Calculated properties

[PBE0] GdNbO4 (C2/c), -2% uniaxial strain along [010] (remark: doubtful: the k-points may have missed a band edge, or a crossing of bands): computed energy gap = 5.9 eV [measured: unstrained GdNbO4 (monoclinic fergusonite, C2/c): band gap 4.93 eV (powder, UV-vis diffuse reflectance)]
[HSE06] Hf₂VNi₃ (R3̄m): computed energy gap = 0.0 eV
[LDA] HfTi₂C₂ (P3m1): average DOS within approximately ±0.2 eV of the Fermi level = 0.395 states/eV per atom
[PET-MAD-S 1.6 (machine-learned potential)] SrPdF₆ (R3̄m): c44 = 32.81 GPa, Poisson's ratio (Hill) = 0.332, polycrystalline longitudinal sound velocity = 4.433 km/s, polycrystalline transverse sound velocity = 2.225 km/s, Debye temperature from elastic constants = 315.3 K
[MS1] Hf3Zr2MnGaSb2 (Amm2), spins alternating (100) planes: net spin moment = 0.0 μB per atom
[SG4] Y₃C (R3̄m): volume per atom = 25 Å3/atom
[LDA] CrWN₂ (Cm), (001) in-plane biaxial strain of -2.25%: average DOS within approximately ±0.4 eV of the Fermi level = 0.625 states/eV per atom, largest on-site spin moment = 1.222 Bohr magnetons
[MS-PBEl] η-Cu2In (P63/mmc): computed energy gap = 0.0 eV
[PBEsol] TiHf2S3Se3 (R3): computed minimum vertical band gap = 0.701 eV
[r2SCAN] GdVO₄ (P4/nbm) (remark: doubtful: it includes the strain energy of another functional's geometry): formation enthalpy = -3.2 eV atom⁻¹
[PBEsol] In₂CS (P4̄m2): bulk elastic modulus = 86 GPa
[RPA@PBEsol] RuW₃C₂N₂ (P3m1) (remark: doubtful: it includes the strain energy of another functional's geometry): formation enthalpy = 0.1 eV atom⁻¹